DFT results

Crystal  Space group  System  Method  Remark  Result  lab value
BaPtPdIn2  P4/nmm  (100) surface, 4.7 Å film  MS0  -  E_vac − E_F 2.80 eV  -
Sc2PdAu  P4/mmm  (110) surface, 9.4 Å film  PBEsol  -  calculated VBM–CBM gap 0.00 eV  -
NbS3-I  P-1  -  HSE06+D3(BJ)  -  calculated VBM–CBM gap 0.98 eV  band gap = 1.0 eV (photoconduction edge)
Be2Hf  P6/mmm  (11-20) surface, 9.4 Å film  r2SCAN+rVV10  doubtful: it includes the strain energy of another functional's geometry  specific surface energy 2.93 J m⁻²  -
HfPtSi  Pnma  Pt-site Al, sublattice concentration 1/8  HSE06  -  calculated electronic gap between occupied and empty levels 0.000 eV  -
RhPd3Ge4  Pm  neutral Rh vacancy, 32-atom cell  rev-vdW-DF2  -  electronic density of states near the Fermi level (within about 0.4 eV) 0.290 states/eV per atom  -
HfNiGe(10-10) surface  P6_3mc  10.6 Å thick film  TM  -  calculated VBM–CBM gap 0.00 eV  -
CaMgF4(010) surface  C2/c  10.8 Å thick film  HISS  -  EA 1.72 eV  -
Sc3As2Te  I4/mmm  -  r²SCAN  -  electronic density of states near the Fermi level (within about 0.4 eV) 0.354 states/eV per atom  -
CrFePd5Pt  Amm2  -  r²SCAN  -  density 11.86 g/cm^3; ⟨d_NN⟩ 2.712 angstrom; lattice parameter a 3.885 angstrom; lattice constant b 7.764 angstrom; cell length c 7.750 angstrom; average nearest-neighbor distance around Pt (CN = 12) 2.742 angstrom  -
Sn6GeSi5  Pm  Sb substituting for Sn (site 3 of 6), 1 in 12  r²SCAN  -  lattice parameter a 7.380 angstrom; lattice constant b 4.273 angstrom; cell length c 10.44 angstrom; average distance from the dopant site to its 4 nearest neighbors 2.822 angstrom; lattice volume change on a per-atom basis 0.269 %  -
LiSrBi  Pnma  neutral Bi vacancy, 24-atom cell, from the pure elements  MACE-MPA-0+D3(BJ) (machine-learned potential)  -  formation energy 3.50 eV  -
SrPdNiZn  R3m  neutral Zn-on-Pd antisite, supercell size: 32 atoms, reference: pure elements  HSE06  doubtful: it includes the strain energy of another functional's geometry  formation energy 0.81 eV  -
Nb6CrGa2  P31m  Cd substituting for Ga, 1 in 6  PBEsol  -  electronic density of states near the Fermi level (within about 0.4 eV) 0.872 states/eV per atom  -
NbMo2Se4Te2  -  Mo-site W (next to 6 Se) in a sheet, sublattice concentration 1/6  MACE-MPA-0 (machine-learned potential)  -  ΔE_sub 0.30 eV  -
Ca2ScAg4Ge3  P-4m2  -  HSE06  -  calculated VBM–CBM gap 0.00 eV  -
LaOH(110) surface  F-43m  11.9 Å thick film  r²SCAN  -  specific surface energy 0.81 J m⁻²  -
ZrAgAl  P-62m  -  PET-OMAD-S (machine-learned potential)  -  E_form -0.28 eV atom⁻¹  -
BeHgZnS3  Imm2  S-site P (next to 2 Be), sublattice concentration 1/15  PBEsol0  -  calculated largest gap near E_F 1.389 eV; total magnetization of the cell 1 Bohr magnetons; max. atomic spin moment m_s 0.256 Bohr magnetons  -
K2BaThS4  P2/m  Cl substituting for S (next to 2 Ba, 3 K and 1 Th), 1 in 16  HSE06  -  calculated largest gap near E_F 3.191 eV; calculated electronic gap between occupied and empty levels 0.000 eV  -
Y3GeTe2(010) surface  C2/m  19.0 Å thick film  r²SCAN  -  electronic density of states near the Fermi level (within about 0.2 eV) 0.381 states/eV per atom  -
5H-CaAlSi  -  Ca-site Cd (site 3 of 3), sublattice concentration 1/15  LDA  doubtful: it includes the strain energy of another functional's geometry  ΔE_sub 2.42 eV  -
Zr2TiAu(110) surface  P4/mmm  8.8 Å thick film  BEEF-vdW  -  electronic density of states near the Fermi level (within about 0.2 eV) 1.274 states/eV per atom  -
MgSc4AgZn2  R-3m  (11-20) surface, 4.8 Å film  r²SCAN  -  ⟨d_NN⟩ 2.776 angstrom; separation of the film's two opposite outermost atomic planes 3.347 angstrom; min. internuclear distance 2.704 angstrom  -